{"compound": "orthorhombic In3Al2As4Sb", "space_group": "Imm2", "system": "(010) face, 6.4 Å film", "method": "HSEsol+SOC", "electron affinity (EA) [eV]": 4.66}
{"compound": "AlB2-type ScB2", "space_group": "P6/mmm", "system": "Cl substituting for B, 1 in 16", "method": "mBEEF", "electronic density of states near the Fermi level (within about 0.4 eV) [states/eV per atom]": 0.238}
{"compound": "BaSr8Ca4", "space_group": "I4/m", "system": "(100) surface, 22.1 Å film", "method": "optB88-vdW", "electronic density of states near the Fermi level (within about 0.2 eV) [states/eV per atom]": 1.359}
{"compound": "triclinic Pb3CdSSe3", "space_group": "P1", "system": "neutral Cd-on-Pb antisite (site 1 of 3), 32-atom cell, from the pure elements", "method": "PET-OMAD-S (machine-learned potential)", "formation energy [eV]": 0.22}
{"compound": "FeC6Sn2N6", "space_group": "P-3", "method": "HSE12s+SOC", "calculated direct band gap [eV]": 5.041, "directionally averaged hole effective mass (harmonic mean) [m_0]": 2.027}
{"compound": "Ru2As3P", "space_group": "Pm", "system": "Re substituting for Ru (next to 5 As and 1 P), 1 in 8", "method": "HSE06", "remark": "doubtful", "calculated widest band gap in the vicinity of the Fermi level [eV]": 0.279}
{"compound": "orthorhombic TlIn4I5", "space_group": "Immm", "system": "(100) face, 4.8 Å film", "method": "HSE06", "calculated energy gap [eV]": 3.34}
{"compound": "Ti2IrCo2PtAl2", "space_group": "P-4m2", "method": "r2SCAN", "volume per atom [Å³ per atom]": 13.7}
{"compound": "In5As2Sb3", "space_group": "Cm", "expt.": "InAs0.4Sb0.6 (alloy, F-43m): optical gap 0.1 eV (298 K, approximate composition of gap minimum; may be raised by Moss-Burstein shift, optical absorption)", "method": "HSE12", "calculated direct band gap [eV]": 0.324, "directionally averaged hole effective mass (harmonic mean) [m_0]": 0.057}
{"compound": "monoclinic GeC", "space_group": "P2/m", "system": "freestanding sheet, 3 layers", "method": "rVV10", "WF [eV]": 4.44}
{"compound": "rhombohedral KN3", "space_group": "R-3m", "expt.": "KN3 (I4/mcm): volume 16.62 Å³/atom (diffraction)", "method": "HSE06", "volume per atom [Å³ per atom]": 20.9}
{"compound": "cubic Y3Al", "space_group": "Pm-3m", "system": "(111) face, 8.2 Å film", "method": "r2SCAN", "⟨dNN⟩ [Å]": 3.267, "slab thickness between the outermost nuclei [Å]": 5.685, "separation of the closest pair of atoms [Å]": 3.182}
{"compound": "CaPdNi3B", "space_group": "P6/mmm", "system": "Ga substituting for B, 1 in 6", "method": "vdW-DF3-opt2", "electronic density of states near the Fermi level (within about 0.4 eV) [states/eV per atom]": 0.582}
{"compound": "monoclinic MgY2HfO6", "space_group": "P21/c", "system": "substitutional N on the O site (site 3 of 3), 1 in 24", "method": "r2SCAN+D3(BJ)-ATM", "remark": "doubtful: it includes the strain energy of another functional's geometry", "substitutional energy [eV]": 5.64}
{"compound": "U2PN2", "space_group": "P-3m1", "method": "r2SCAN", "magnetic moment per atom [Bohr magnetons per atom]": 0.60}
{"compound": "cubic SrMoF6", "space_group": "Fm-3m", "system": "neutral vacant Mo site, 32-atom cell", "method": "r2SCAN+rVV10", "remark": "doubtful: the average over energy may be far from the value at the Fermi level itself, and can even change the other way", "electronic density of states near the Fermi level (within about 0.4 eV) [states/eV per atom]": 0.394}
{"compound": "orthorhombic BiVO4", "space_group": "Pbcn", "system": "(010) face, 5.9 Å film", "method": "HISS", "calculated direct band gap [eV]": 4.734}
{"compound": "orthorhombic Mn2Fe3Ga3", "space_group": "Pmmm", "system": "neutral vacant Fe site (site 1 of 3), 32-atom cell, from the pure elements", "method": "PET-OMat-S (machine-learned potential)", "formation energy [eV]": 1.40}
{"compound": "Ti8Cd3Cu", "space_group": "C2/m", "method": "r2SCAN", "remark": "doubtful: the cell and its end members may not have kept one structure", "mixing energy relative to Ti2Cu and Ti2Cd in the I4/mmm structure [meV/atom]": 44.14}
{"compound": "NiIn6Bi2", "space_group": "P-62m", "system": "(10-10) surface, 6.9 Å film", "method": "LDA", "remark": "doubtful: it includes the strain energy of another functional's geometry", "surface energy per unit area [J/m^2]": 0.52}
{"compound": "rhombohedral LaAuGa2", "space_group": "R-3m", "system": "neutral La-on-Au antisite, 32-atom cell, from the pure elements", "method": "PBEsol", "formation energy [eV]": 1.78}
{"compound": "monoclinic Sc2PtRh7In6", "space_group": "Pm", "method": "PBEsol", "remark": "doubtful: the cells may differ in a second way, such as a distortion that only some of them made, so their differences needn't come from the stated change", "electronic density of states near the Fermi level (within about 0.4 eV) [states/eV per atom]": 0.344}
{"compound": "trigonal ordered Mg0.5Hg0.5Te", "space_group": "P3m1", "system": "(11-20) face, 9.2 Å film", "method": "HSE06", "calculated direct band gap [eV]": 2.135}
{"compound": "orthorhombic NbRu3Ni2Al4", "space_group": "Amm2", "method": "OFR2", "electronic density of states near the Fermi level (within about 0.4 eV) [states/eV per atom]": 0.475}
{"compound": "monoclinic TaW3S7Se", "space_group": "Pm", "system": "neutral Se-on-S antisite (site 2 of 7), 24-atom cell, from the pure elements", "method": "rVV10", "formation energy [eV]": 0.63}
{"compound": "NiCuIn4", "space_group": "P4/mmm", "system": "(101) surface, 7.1 Å film", "method": "HSE06", "electronic density of states near the Fermi level (within about 0.2 eV) [states/eV per atom]": 0.419}
{"compound": "monoclinic BaCu4P2", "space_group": "C2/m", "system": "(110) face, 7.6 Å film", "method": "HSE06", "calculated energy gap [eV]": 0.00}
{"compound": "trigonal Pd2NiTe6", "space_group": "P-31m", "system": "(10-10) face, 17.9 Å film", "method": "HSE06", "remark": "doubtful: it includes the strain energy of another functional's geometry", "surface energy per unit area [J/m^2]": 0.54}
{"compound": "monoclinic Zr3TaCr8", "space_group": "Cm", "system": "substitutional Mo on the Zr site (next to 12 Cr, 3 Ta and 1 Zr), 1 in 9", "method": "MS-B86bl", "electronic density of states near the Fermi level (within about 0.4 eV) [states/eV per atom]": 0.776}
{"compound": "hexagonal ordered W0.25Mo0.75Se2", "space_group": "P-6m2", "system": "substitutional Sc on the W site, 1 in 4", "method": "PET-OMat-S+D3(BJ) (machine-learned potential)", "substitutional energy [eV]": -0.91}
{"compound": "Ba2Bi2S5", "space_group": "C2/m", "system": "(110) surface, 9.7 Å film", "method": "LDA", "ionization potential [eV]": 4.04}
{"compound": "tetragonal LaRuAsO", "space_group": "P4/nmm", "system": "substitutional Zr on the La site, 12.5% Zr", "method": "r2SCAN", "unit cell dimension a [Å]": 4.111, "c-axis lattice parameter [Å]": 8.382, "mean distance between the dopant and its 4 nearest neighbours [Å]": 2.073, "relative change in volume per atom [%]": -2.809}